According to SevenNet-0 (machine-learned potential), Tb2O3 [P-3m1] (+2% biaxial strain in the (0001) plane) has an atomic volume of 14.2 Å³/atom. In the lab, unstrained Tb2O3 (C2/m) shows a volume of 14.19 Å³/atom (diffraction).

According to HSE06 hybrid DFT, MgCd$_2$ZnSe$_4$ [No. 111] has a ΔH$_f$ of -0.94 eV per atom.